We ran r2SCAN+rVV10 on CsPuHCl6 (P1, no. 1) and found that its cell volume per atom is 31.0 Å³ per atom.

When Ru3PtAl4 (Pmmm, no. 47) is calculated with r²SCAN, the cell volume per atom is 13.4 Å³ per atom.

When NdNi2As2 (I4/mmm, no. 139) is calculated with r²SCAN, the cell volume per atom is 16.6 Å³ per atom. Experiment gives NdNi2As2 (P4/nmm) a volume of 16.15 Å³/atom (diffraction).

We ran r²SCAN on SrCuF4 (Cmc21, no. 36) and found that its cell volume per atom is 13.6 Å³ per atom. As measured, SrCuF4 (I4/mcm) has a volume of 14.16 Å³/atom (diffraction).

When BiCuS2 (R-3m, no. 166) is calculated with r2SCAN+rVV10, the cell volume per atom is 26.7 Å³ per atom. As measured, BiCuS2 (Pnma) has a volume of 21.85 Å³/atom (diffraction).

We ran r²SCAN on Ba2Sr5Ca (Pbam, no. 55) and found that its cell volume per atom is 57.2 Å³ per atom.

We ran r²SCAN on Hf3TaV8 (P3m1, no. 156) and found that its cell volume per atom is 16.0 Å³ per atom.

When Cs4NpO5 (I4/m, no. 87) is calculated with r2SCAN+rVV10, the cell volume per atom is 24.5 Å³ per atom.

We ran r²SCAN on Ti2MoFe (P4/mmm, no. 123) and found that its cell volume per atom is 14.7 Å³ per atom.

When CrNi9Sb2 (P4/mmm, no. 123) is calculated with r²SCAN, the cell volume per atom is 12.1 Å³ per atom.

We ran r²SCAN on NaLi(NO3)2 (C2/c, no. 15) and found that its cell volume per atom is 11.2 Å³ per atom.

When CaPd4Bi12 (Im-3, no. 204) is calculated with r2SCAN+rVV10, the cell volume per atom is 28.4 Å³ per atom.